Simulation summary

CoNi6Cu in P4/mmm, neutral Co-on-Ni antisite (next to 4 Co and 8 Ni), 32-atom cell, from the pure elements / SevenNet-0 (machine-learned potential) / formation energy E<sub>f</sub> 0.10 eV
M-yttrium orthoniobate, substitutional Mn impurity at the Y site, substitution level 1/4 / OFR2 / total spin moment per cell 4 μB / maximum site-projected spin moment 3.596 μB
SrPb<sub>2</sub>B<sub>3</sub>P<sub>3</sub>O<sub>15</sub> in C2 / RS-DDH / calculated band-gap energy 7.54 eV
CaZnO<sub>2</sub> (10-10) in P3<sub>1</sub>21, 11.0 Å thick layer / HSE / calculated band-gap energy 3.72 eV
tetragonal triuranium silicide / MGGAC / mean density of states in a window of roughly ±0.2 eV centred on E<sub>F</sub> 1.234 states/eV per atom
BaMg6Zn4 in P-6m2, neutral Mg interstitial, 33-atom cell, from the pure elements / DFT-LDA (remark: doubtful: it includes the strain energy of another functional's geometry) / formation energy E<sub>f</sub> 1.20 eV
Li5AlS4 in P21/m / r²SCAN / lattice parameter a 6.228 angstrom / lattice parameter b 7.789 angstrom / length of lattice vector c 6.864 angstrom
diindium sulfide (In<sub>2</sub>S) in R-3m, substitutional Tl impurity at the In site (3-fold site), substitution level 1/16 / GGA-PBEsol / mean density of states in a window of roughly ±0.4 eV centred on E<sub>F</sub> 0.338 states/eV per atom
wolframite-type magnesium molybdate / GGA-PBEsol / calculated maximum gap around the Fermi energy 2.554 eV / calculated energy gap between occupied and unoccupied states 2.554 eV; vs lab value: MgMoO4 (C2/m): optical gap = 4.97 eV (the energy at which the edge's Urbach tails converge, from 100 to 500 K, by optical absorption, on a single crystal)
SnPb<sub>2</sub>P<sub>2</sub>Se<sub>6</sub> in P3 / MS2 / calculated band-gap energy 0.56 eV
Ca<sub>2</sub>Rh<sub>3</sub>PtSn<sub>4</sub> in P-4m2, neutral Rh vacancy (5-fold site), 30 atoms per supercell, pure elements as reference / HSE (remark: doubtful: it includes the strain energy of another functional's geometry) / formation energy E<sub>f</sub> 1.37 eV
Ir<sub>4</sub>SnP<sub>11</sub> in P1, two widely spaced dopants / HSE (remark: doubtful: it includes the strain energy of another functional's geometry) / pair binding energy (negative = bound) -0.143 eV